Calculations on hcp Sc (P63/mmc, hexagonal) with MS2 yield a bulk modulus B_0 of 59 GPa. When it is measured, the bulk modulus is 56.6 GPa (α, close-packed hexagonal, 300 K).

With DFT-PBE, we obtain for Al1 B1 O4 Pb1 (Pnma, orthorhombic) a bulk modulus B_0 of 71 GPa.

With MS2, we obtain for La1 O4 P1 (P21/c, monoclinic) a bulk modulus B_0 of 113 GPa. When La1 O4 P1 (P21/c) is measured, the bulk modulus is 117 GPa (polycrystal).

With optB86b-vdW, we obtain for strontiofluorite (SrF2) a bulk modulus B_0 of 72 GPa. In the lab, it shows a bulk modulus of 74 GPa.

Calculations on clinopyroxene CaFeSi2O6 with BLYP yield a bulk modulus B_0 of 95 GPa. When CaFeSi2O6 (C2/c) is measured, the bulk modulus is 120 GPa (hedenbergite).

Calculations on Ti2SnC MAX phase with r2SCAN0 yield a bulk modulus B_0 of 158 GPa. When it is measured, the bulk modulus is 152 GPa (211 MAX phase, hexagonal, powder, 300 K, high-pressure synchrotron XRD in DAC).

Calculations on C14 TiCr2 (P63/mmc) with vdW-DF2 yield a bulk modulus B_0 of 180 GPa. As measured, TiCr2 (P63/mmc) has a bulk modulus of 159 GPa (C14).

Calculations on gamma TiAl with r2SCAN+rVV10 yield a bulk modulus B_0 of 117 GPa. Experimentally, TiAl (γ, P4/mmm) has a bulk modulus of 111 GPa.

With revPBE+D3, we obtain for brucite Mg(OH)2 a bulk modulus B_0 of 58 GPa. Experiment gives it a bulk modulus of 42 GPa (brucite).

Calculations on CaF2 (Fm-3m) with rVV10 yield a bulk modulus B_0 of 87 GPa. Experiment gives it a bulk modulus of 81 GPa (fluorite, isothermal, zero pressure).

Calculations on Mn1 O3 Si1 (P21/c, monoclinic) with r2SCAN+U, Reuss's bound at 300 K yield a bulk modulus B_0 of 66 GPa. In the lab, it shows a bulk modulus of 102 GPa (clinopyroxene P21/c).

Calculations on crednerite (CuMnO2) with HSE06+D3 yield a bulk modulus B_0 of 135 GPa. As measured, it has a bulk modulus of 116 GPa (monoclinic distorted delafossite, powder, synchrotron XRD in diamond anvil cell).

Calculations on InVO4 (Cmcm) with PBE0 yield a bulk modulus B_0 of 91 GPa. Measurements on it find a bulk modulus of 69 GPa (CrVO4-type).

With optB88-vdW, we obtain for ErVO4 (I41/amd) a bulk modulus B_0 of 143 GPa. When it is measured, the bulk modulus is 134 GPa (single crystal, single-crystal XRD in helium).

Calculations on karrooite (MgTi2O5) (Cmcm) with r2SCAN+D4 yield a bulk modulus B_0 of 180 GPa. In the lab, MgTi2O5 (Cmcm) shows a bulk modulus of 167 GPa (single crystal, high-pressure single-crystal X-ray diffraction to 8 GPa).

With SCAN, we obtain for diamond-cubic Ge (Fd-3m) a bulk modulus B_0 of 72 GPa. When it is measured, the bulk modulus is 77 GPa (diamond cubic).